Relaxed structures from a DFT study of diamond (Fd-3m) with Te on 0.781% of the C sites (1.4×10²¹ cm⁻³); periodic array of neutral dopants, at the undoped r2SCAN lattice

They can include metastable forms, forms that only their symmetry keeps from distorting, and reference structures, such as a clean host or a free molecule. Many lattices were held, and may come from another functional.

A doped cell (127 C and 1 Te atoms), relaxed in r2SCAN on the undoped crystal's lattice:
128
Lattice="0 7.1195 7.1195 7.1195 0 7.1195 7.1195 7.1195 0" pbc="T T T"
C 2.229 2.234 0.444
C 4.008 4.011 0.439
C 0.418 0.534 0.504
C 5.73 5.84 0.5
C 2.228 0.448 2.225
C 0.442 2.226 2.223
C 4.009 2.229 2.22
C 2.229 4.005 2.216
C 5.79 4.01 2.222
C 3.994 5.79 2.235
C 7.569 5.789 2.231
C 5.773 7.573 2.244
C 3.118 3.118 3.111
C 4.899 4.897 3.113
C 6.674 6.678 3.119
C 8.455 8.455 3.114
C 0.418 3.946 3.916
C 4.004 0.448 4.002
C 2.228 2.225 4.002
C 5.785 2.234 4.001
C 4.014 4.005 4.001
C 7.566 4.008 4.005
C 2.246 5.782 3.984
C 5.788 5.786 4.005
C 9.345 5.786 4.004
C 4.003 7.559 4.01
C 7.566 7.565 4.004
C 5.773 9.326 3.996
C 4.898 3.118 4.894
C 3.136 4.888 4.901
C 6.677 4.897 4.894
C 4.9 6.673 4.896
C 8.456 6.676 4.893
C 6.674 8.451 4.891
C 10.235 8.455 4.894
C 8.455 10.223 4.894
C 5.73 11.069 5.73
C 5.726 0.534 5.812
C 4.006 2.226 5.788
C 7.562 2.238 5.787
C 2.314 3.946 5.812
C 5.788 4.008 5.784
C 9.344 4.008 5.783
C 4.018 5.783 5.787
C 7.566 5.786 5.783
C 11.118 5.789 5.78
C 2.246 7.585 5.787
C 5.788 7.564 5.783
C 9.345 7.565 5.783
C 3.994 9.334 5.78
C 7.569 9.338 5.78
Te 0.306 5.645 5.924
C 6.672 3.124 6.677
C 4.904 4.892 6.677
C 8.455 4.897 6.672
C 3.136 6.668 6.681
C 6.677 6.675 6.672
C 10.23 6.678 6.675
C 4.899 8.456 6.672
C 8.458 8.451 6.675
C 11.974 8.496 6.675
C 6.69 10.233 6.659
C 10.276 10.194 6.675
C 13.588 6.983 6.88
C 8.763 11.809 6.88
C 5.775 2.246 7.574
C 4.025 3.995 7.574
C 7.565 4.008 7.561
C 2.314 5.758 7.623
C 5.788 5.785 7.561
C 9.344 5.786 7.561
C 4.014 7.568 7.564
C 7.566 7.564 7.561
C 11.105 7.573 7.576
C 5.79 9.348 7.559
C 9.353 9.326 7.576
C 7.619 11.069 7.619
C 6.672 4.892 8.445
C 8.453 6.673 8.449
C 4.902 10.242 8.447
C 8.455 3.118 8.451
C 10.236 4.897 8.45
C 4.898 6.675 8.451
C 11.969 6.692 8.499
C 10.228 8.448 8.46
C 3.118 8.458 8.451
C 6.677 8.456 8.45
C 13.793 8.496 8.495
C 8.472 10.19 8.499
C 12.015 10.235 8.454
C 6.69 12.029 8.456
C 10.276 12.014 8.495
C 8.455 13.795 8.465
C 5.775 3.995 9.324
C 4.006 5.782 9.343
C 7.562 5.783 9.331
C 5.785 7.568 9.335
C 9.339 7.559 9.346
C 11.121 9.341 9.348
C 7.569 9.334 9.355
C 9.353 11.113 9.363
C 8.448 4.888 10.213
C 6.668 6.668 10.213
C 10.239 6.664 10.229
C 12.008 8.448 10.241
C 4.898 8.458 10.231
C 8.444 8.46 10.229
C 6.677 10.238 10.233
C 10.228 10.228 10.241
C 13.793 10.194 10.193
C 8.458 12.014 10.238
C 11.974 12.014 10.193
C 10.235 13.795 10.233
C 5.726 5.758 11.035
C 7.562 7.585 11.103
C 9.339 9.342 11.13
C 11.105 11.113 11.115
C 13.588 11.809 11.706
C 8.554 6.774 11.914
C 6.668 8.476 12.02
C 10.239 8.46 12.025
C 8.453 10.239 12.015
C 11.969 10.19 11.996
C 10.23 12.014 12.011
C 12.003 13.795 12.013
C 8.448 8.476 13.8
C 10.236 10.238 13.791
C 12.013 12.029 13.779

A doped cell (127 C and 1 Te atoms), relaxed in r2SCAN on the undoped crystal's lattice:
128
Lattice="0 7.1195 7.1195 7.1195 0 7.1195 7.1195 7.1195 0" pbc="T T T"
C 4.008 4.007 0.444
C 0.438 0.502 0.502
C 2.231 2.237 0.451
C 5.743 5.809 0.494
C 2.231 0.451 2.237
C 0.443 2.214 2.214
C 4.009 2.229 2.229
C 2.224 4.007 2.228
C 5.787 4.007 2.23
C 4.007 5.788 2.227
C 7.568 5.789 2.238
C 5.782 7.567 2.235
C 3.114 3.119 3.119
C 4.898 4.897 3.118
C 6.676 6.677 3.121
C 8.454 8.457 3.117
C 0.393 3.926 3.926
C 4.008 0.444 4.007
C 2.224 2.228 4.007
C 5.787 2.23 4.007
C 4.01 4.007 4.007
C 7.566 4.008 4.008
C 2.274 5.81 3.963
C 5.788 5.786 4.008
C 9.344 5.786 4.008
C 4.015 7.567 4.002
C 7.566 7.565 4.008
C 5.769 9.315 3.989
C 4.898 3.118 4.897
C 3.13 4.901 4.901
C 6.677 4.897 4.897
C 4.901 6.677 4.896
C 8.455 6.675 4.896
C 6.67 8.448 4.89
C 10.235 8.455 4.896
C 8.444 10.23 4.899
Te 0.367 5.707 5.707
C 5.706 11.046 5.733
C 5.743 0.494 5.809
C 4.007 2.227 5.788
C 7.568 2.238 5.789
C 2.274 3.963 5.81
C 5.788 4.008 5.786
C 9.344 4.008 5.786
C 4.018 5.789 5.789
C 7.566 5.787 5.787
C 11.119 5.784 5.784
C 2.282 7.621 5.778
C 5.788 7.565 5.786
C 9.344 7.564 5.785
C 3.994 9.334 5.783
C 7.564 9.339 5.784
C 6.676 3.121 6.677
C 4.901 4.896 6.677
C 8.455 4.896 6.675
C 3.138 6.681 6.681
C 6.676 6.675 6.675
C 10.232 6.675 6.675
C 4.897 8.457 6.675
C 8.454 8.452 6.675
C 11.991 8.482 6.675
C 6.679 10.23 6.664
C 10.262 10.211 6.675
C 13.652 6.87 6.87
C 8.65 11.872 6.87
C 5.782 2.235 7.567
C 4.015 4.002 7.567
C 7.566 4.008 7.565
C 2.282 5.778 7.621
C 5.788 5.786 7.565
C 9.344 5.785 7.564
C 4.017 7.57 7.57
C 7.565 7.564 7.564
C 11.116 7.568 7.568
C 5.787 9.348 7.564
C 9.348 9.336 7.568
C 7.589 11.083 7.614
C 6.67 4.89 8.448
C 12.013 10.233 8.443
C 8.454 3.117 8.457
C 10.235 4.896 8.455
C 4.897 6.675 8.457
C 8.454 6.675 8.452
C 11.991 6.675 8.482
C 3.12 8.459 8.459
C 6.676 8.455 8.455
C 10.232 8.452 8.452
C 13.8 8.481 8.481
C 4.899 10.238 8.454
C 8.455 10.211 8.482
C 6.681 12.021 8.47
C 10.261 12.02 8.481
C 8.461 13.8 8.477
C 5.769 3.989 9.315
C 3.994 5.783 9.334
C 7.564 5.784 9.339
C 5.787 7.564 9.348
C 9.348 7.568 9.336
C 7.568 9.346 9.346
C 11.121 9.341 9.341
C 9.347 11.121 9.355
C 8.444 4.899 10.23
C 6.679 6.664 10.23
C 10.262 6.675 10.211
C 12.013 8.443 10.233
C 4.899 8.454 10.238
C 8.455 8.482 10.211
C 6.677 10.238 10.238
C 10.223 10.233 10.233
C 13.782 10.183 10.183
C 8.457 12.016 10.241
C 11.963 12.002 10.183
C 10.237 13.794 10.237
C 5.706 5.733 11.046
C 7.589 7.614 11.083
C 9.347 9.355 11.121
C 11.095 11.108 11.108
C 13.439 11.659 11.659
C 8.65 6.87 11.872
C 6.681 8.47 12.021
C 10.261 8.481 12.02
C 8.457 10.241 12.016
C 11.963 10.183 12.002
C 10.228 12.009 12.009
C 12.009 13.784 12.018
C 8.461 8.477 13.8
C 10.237 10.237 13.794
C 12.009 12.018 13.784

A doped cell (127 C and 1 Te atoms, net moment 0.6 μB), relaxed in r2SCAN on the undoped crystal's lattice:
128
Lattice="0 7.1195 7.1195 7.1195 0 7.1195 7.1195 7.1195 0" pbc="T T T"
C 2.225 2.228 0.446
C 4.001 4.004 0.446
C 0.421 0.502 0.502
C 5.727 5.809 0.502
C 2.225 0.446 2.228
C 0.442 2.225 2.225
C 4.005 2.225 2.225
C 2.225 4.004 2.221
C 5.784 4.004 2.228
C 4.005 5.788 2.225
C 7.564 5.785 2.235
C 5.779 7.57 2.239
C 3.114 3.116 3.116
C 4.896 4.896 3.116
C 6.673 6.676 3.121
C 8.453 8.453 3.116
C 0.421 3.948 3.948
C 2.282 5.809 3.948
C 4.001 0.446 4.004
C 2.225 2.221 4.004
C 5.784 2.228 4.004
C 4.008 4.004 4.004
C 7.564 4.006 4.006
C 5.786 5.785 4.006
C 9.343 5.785 4.006
C 4.019 7.57 3.999
C 7.564 7.563 4.006
C 5.779 9.33 3.999
C 4.896 3.116 4.896
C 3.128 4.898 4.898
C 6.675 4.895 4.895
C 4.901 6.676 4.893
C 8.454 6.674 4.895
C 6.673 8.448 4.893
C 10.233 8.453 4.896
C 8.451 10.221 4.898
C 5.727 0.502 5.809
C 4.005 2.225 5.788
C 7.564 2.235 5.785
C 2.282 3.948 5.809
C 5.786 4.006 5.785
C 9.343 4.006 5.785
Te 0.445 5.785 5.785
C 4.015 5.785 5.785
C 7.564 5.785 5.785
C 11.114 5.785 5.785
C 2.282 7.622 5.76
C 5.786 7.563 5.785
C 9.343 7.563 5.785
C 4.005 9.344 5.781
C 7.564 9.334 5.785
C 5.727 11.067 5.76
C 6.673 3.121 6.676
C 4.901 4.893 6.676
C 8.454 4.895 6.674
C 3.128 6.671 6.671
C 6.675 6.674 6.674
C 10.228 6.676 6.676
C 8.456 8.448 6.676
C 4.896 8.453 6.673
C 11.982 8.486 6.677
C 6.678 10.221 6.671
C 10.266 10.202 6.677
C 13.58 6.888 6.888
C 8.668 11.8 6.888
C 5.779 2.239 7.57
C 4.019 3.999 7.57
C 7.564 4.006 7.563
C 2.282 5.76 7.622
C 5.786 5.785 7.563
C 9.343 5.785 7.563
C 4.008 7.565 7.565
C 7.564 7.563 7.563
C 11.11 7.57 7.57
C 5.784 9.341 7.565
C 9.35 9.33 7.57
C 7.589 11.067 7.622
C 6.673 4.893 8.448
C 8.456 6.676 8.448
C 8.453 3.116 8.453
C 10.233 4.896 8.453
C 4.896 6.673 8.453
C 11.982 6.677 8.486
C 3.114 8.453 8.453
C 6.676 8.453 8.453
C 10.232 8.452 8.452
C 13.792 8.486 8.486
C 4.896 10.235 8.453
C 8.457 10.202 8.486
C 12.016 10.237 8.452
C 6.678 12.018 8.468
C 10.266 12.012 8.486
C 8.451 13.791 8.468
C 5.779 3.999 9.33
C 4.005 5.781 9.344
C 7.564 5.785 9.334
C 5.784 7.565 9.341
C 9.35 7.57 9.33
C 7.568 9.344 9.344
C 11.124 9.344 9.344
C 9.35 11.118 9.358
C 8.451 4.898 10.221
C 6.678 6.671 10.221
C 10.266 6.677 10.202
C 4.896 8.453 10.235
C 8.457 8.486 10.202
C 12.016 8.452 10.237
C 6.676 10.235 10.235
C 10.232 10.237 10.237
C 13.792 10.202 10.202
C 8.456 12.013 10.24
C 11.982 12.012 10.202
C 10.233 13.793 10.235
C 5.727 5.76 11.067
C 7.589 7.622 11.067
C 9.35 9.358 11.118
C 11.11 11.118 11.118
C 8.668 6.888 11.8
C 13.58 11.8 11.8
C 6.678 8.468 12.018
C 10.266 8.486 12.012
C 8.456 10.24 12.013
C 11.982 10.202 12.012
C 10.228 12.013 12.013
C 12.001 13.791 12.018
C 8.451 8.468 13.791
C 10.233 10.235 13.793
C 12.001 12.018 13.791
